Computed values

Within PBEsol, CdBi<sub>2</sub>O<sub>6</sub> [P4<sub>2</sub>/mnm] (keeping the ZnBi<sub>2</sub>O<sub>6</sub> lattice) is found to have a calculated band gap of 0.00 eV.
ordered In<sub>0.5</sub>Al<sub>0.5</sub>Sb<sub>0.25</sub>As<sub>0.75</sub> [Pm] was studied in HSE06@PBE, where its calculated band gap equals 1.15 eV.
ScInGa<sub>2</sub>O<sub>6</sub> [P-3m1] (strained +4.5% in shear between [0001] and [1-100]) was studied in HSE03, where its calculated band gap equals 3.19 eV.
TaMoW<sub>2</sub> [Pmmm] was studied in r2SCAN, where its calculated band gap equals 0.00 eV.
ordered Cd<sub>0.5</sub>Zn<sub>0.5</sub>S<sub>0.75</sub>Se<sub>0.25</sub> [P3m1] (+3% biaxial strain parallel to (0001), zero out-of-plane strain) was studied in PBEsol, where its calculated band gap equals 1.02 eV.
Within PBEsol, Al5BSb6 [P3m1] is found to have a calculated band gap of 0.00 eV.
ordered AlAs<sub>0.5</sub>Sb<sub>0.5</sub> [R3m] (uniaxially strained by +1% along [11-20]) was studied in PBE0, where its calculated band gap equals 1.66 eV.
In the lab, unstrained BaTiO3 (Pm-3m) shows a band gap of 3.41 eV (thermal gap from high-temperature equilibrium conductivity (above 600 C), conductivity minimum vs PO2). cubic perovskite BaTiO<sub>3</sub> ((110) biaxial strain, ε = +0.75%) was studied in HSE06, where its calculated band gap equals 2.97 eV.
In the lab, AlPO4 (phase not stated) shows an optical gap of 8.1 eV. Within HSE06@PBE, berlinite (AlPO<sub>4</sub>) is found to have a calculated band gap of 7.74 eV.
Cs<sub>2</sub>NaInI<sub>6</sub> [P4/mmm] was studied in PW91, where its calculated band gap equals 0.00 eV.
Measurements on Si0.5Ge0.5 (alloy, amorphous) find an optical gap of 1.43 eV (film, hydrogenated a-Si,Ge:H, about 50 at.% Ge, magnetron sputtered, Tauc plot). SiGe [I-4m2] was studied in PBE0, where its calculated band gap equals 1.76 eV.
Pb<sub>2</sub>AlTaO<sub>6</sub> [P4/mmm] was studied in LDA, where its calculated band gap equals 1.30 eV.
In the lab, Ga0.75Al0.25N (alloy, P63mc) shows a band gap of 3.95 eV (film, 106 nm, 300 K, spectroscopic ellipsometry). Within PBE0@PBE, ordered Ga<sub>0.75</sub>Al<sub>0.25</sub>N [P3m1] is found to have a calculated band gap of 4.14 eV.
B2NP [R3m] was studied in B3LYP, where its calculated band gap equals 1.92 eV.
Within PBEsol, ordered CdSe<sub>0.25</sub>Te<sub>0.75</sub> [R3m] is found to have a calculated band gap of 0.30 eV.
CuCo<sub>6</sub>Ni [Pm] was studied in PBE, where its calculated band gap equals 0.00 eV.